Simulation summary

Q: What does the study of adsorption in the RPA (on RPBE's orbitals and structures) give for GaCuPt6(111) surface (Fm-3m)?
A: The RPA energy of atop CO relative to its most stable non-atop site is -0.08 eV and the ΔE_RPA (top − best non-top site) for H adsorption is 0.07 eV.

Task: estimate the r2SCAN+rVV10 result for Y3Ba2Te6 (C2/m).
Answer: density 5.32 g/cm³, ΔE vs. competing phases 28 meV atom⁻¹, cohesive energy 4.78 eV per atom and electronic DOS g(EF) 0.30 per eV per atom

Task: estimate the r2SCAN+rVV10 result for SiAsSe (C2).
Answer: density 4.01 g/cm³, ΔE vs. competing phases 8 meV atom⁻¹ and cohesive energy 3.83 eV per atom

Task: estimate the DFT (r2SCAN) result for ZnHfGe (I4/mmm).
Answer: average volume per atom 16.9 Å³ per atom

Task: estimate the hybrid DFT (HSE06) result for Zn3Mg9As4Te6 (P3m1).
Answer: calculated Eg 1.32 eV

Q: What does RPBE give for Ta3GaSe6(0001) surface (P6_322) (slab: large)?
A: The E_ads of OH (RPBE) is 0.45 eV.

Task: estimate the DFT (r2SCAN) result for ZrAcO2N (Pna2_1).
Answer: formation energy from the elements -3.05 eV per atom

Task: estimate the HSE06 with spin-orbit coupling where it matters, over all directions result for SnSe2 (Fd-3m) (carriers: electrons).
Answer: me* 0.37 mₑ
Experiment gives SnSe2 (P-3m1) an electron mass of 0.4 m_e (single crystal, effective mass, n-type, uncertainty 0.2).

Q: What does DFT (r2SCAN) give for VGeSi (P4/nmm)?
A: The formation energy from the elements is -0.22 eV per atom.

Task: estimate the r2SCAN+rVV10 result for YLaSe3 (Fddd).
Answer: density 4.95 g/cm³, ΔE vs. competing phases 100 meV atom⁻¹ and cohesive energy 5.52 eV per atom

Q: What does DFT (r2SCAN) give for TbNaS2 (Fd-3m) (remark: 4f moments left out)?
A: The magnetization M is 0.00 Bohr magnetons per atom.

Task: estimate the hybrid DFT (HSE06) result for apatite Ca5P3O12F.
Answer: calculated smallest direct band-gap energy Eg,dir 7.53 eV

Q: What does DFT (r2SCAN) give for Chevrel-phase Mo3Se4(10-11) surface (remark: on (10−11), N next to Mo, H to Se)?
A: The energy barrier for dissociating gaseous NH3 on the surface (r²SCAN) is 0.72 eV, the r2SCAN E_act for NH3_ads dissociation is 1.99 eV, the transition-state (TS) energy for NH3 splitting at the r2SCAN level is 0.72 eV and the NH3 dissociated-state energy with the fragments next to each other (r2SCAN meta-GGA) is 0.47 eV.

Q: What does r2SCAN+rVV10 give for Ag_{i} in Sn2HgMg3Se8 (C2/m)?
A: The effective volume of one added silver atom is 6.0 Å³ and the change in total cell magnetisation on addition of one silver atom is 0.00 Bohr magnetons.

Task: estimate the DFT (r2SCAN) result for K2Sb4O11 (Pmma).
Answer: formation energy from the elements -1.65 eV per atom

Task: estimate the r2SCAN+rVV10, against HSE06's band edges result for Li_{Zn} in Zn2AsBr (Pna2_1).
Answer: acceptor CTL w.r.t. VBM 0.95 eV and deepest defect energy level (above the VBM or below the CBM, whichever is closer) 0.95 eV

Task: estimate the r2SCAN+rVV10 result for CrScBiO7 (P-3).
Answer: formation energy from the elements -1.94 eV per atom

Task: estimate the DFT (r2SCAN) result for KZr2O2N (P63mc).
Answer: formation energy from the elements -2.47 eV per atom

Task: estimate the hybrid DFT (HSE06) result for cubic perovskite ZrBaO3.
Answer: calculated smallest direct band-gap energy Eg,dir 4.97 eV and calculated fundamental gap including spin–orbit effects 4.66 eV
Experimentally, it has a smallest direct gap of 4.89 eV (cubic perovskite, UV-visible transmittance) and a band gap of 4.74 eV (cubic perovskite, UV-visible transmittance).

Task: estimate the DFT (r2SCAN) result for Hf2TlS4(100) surface (P2/c).
Answer: E_vac − EF 2.94 eV

Q: What does hybrid DFT (HSE06) give for TaZrBaKO6 (P4/nmm)?
A: The calculated smallest direct band-gap energy Eg,dir is 4.21 eV.

Task: estimate the rev-vdW-DF2 result for PdNbTa6S(001) surface (P4/nmm).
Answer: E_surf 0.34 J m⁻²

Q: What does DFT (r2SCAN) give for X2-type Dy2SiO5 (remark: 4f moments left out)?
A: The magnetization M is 0.00 Bohr magnetons per atom.

Q: What does DFT (r2SCAN) give for B4C (Cm)?
A: The formation energy from the elements is -0.13 eV per atom.
Experiment gives B4C (R-3m) a formation enthalpy of -71.1 kJ/mol (298.15 K).